Simulation summary

compound, symmetry, system, method, remark, result, measured
4H-germanium, -, (11-20) in-plane biaxial strain of +2.4%, SCAN, -, cell volume per atom 23.8 Å3/atom, "unstrained Ge (Fd-3m): volume 22.63 Å³/atom (298 K, diffraction)"
BaCN2 (barium carbodiimide), R-3m, "(0001) biaxial strain, ε∥ = +1%, ε⊥ = 0", GW (G₀W₀@r2SCAN), -, calculated VBM–CBM gap 4.61 eV, -
CuIr2Mo, P4/mmm, -, PBEsol, -, cell volume per atom 13.7 Å3/atom, -
Hf2S, P63/mmc, "+2.4% biaxial strain in the (10-10) plane, other dimensions held", rSCAN, -, calculated VBM–CBM gap 0.00 eV, -
IrTi2, I4/mmm, -, HSE06, -, Debye temperature ΘD from the average sound velocity 463.0 K, -
InFrTe2, P63/mmc, -, PET-MAD-S 1.6 (machine-learned potential), -, single-crystal elastic constant C44 14.46 GPa; Poisson's ratio νH in the Hill approximation 0.305; polycrystalline longitudinal sound velocity 2.669 km s⁻¹; transverse wave speed cT in a polycrystalline solid 1.414 km s⁻¹; Debye temperature ΘD from the average sound velocity 139.6 K, -
ZrTiSn, P4/nmm, -, SCAN, -, calculated VBM–CBM gap 0.00 eV, -
Pb2TiBaO6, P4mm, -, PBEsol, without LO-TO splitting, highest optical phonon frequency at Γ 778 1/cm, -
TiAuIn2, P4/mmm, -, r2SCAN, -, cell volume per atom 19.1 Å3/atom, -
Zn3Hg2Se2Te3, R3m, -, PET-MAD-S 1.6 (machine-learned potential), -, cell volume per atom 28.9 Å3/atom, -
tetragonal lanthanum orthoniobate, -, (001) in-plane biaxial strain of +1.6%, TM, -, cell volume per atom 14.3 Å3/atom, unstrained LaNbO4 (C2/c): volume 13.95 Å³/atom (diffraction)
Cd3Te2Cl2, I213, -, PET-MAD-S 1.6 (machine-learned potential), without LO-TO splitting, highest optical phonon frequency at Γ 192 1/cm, -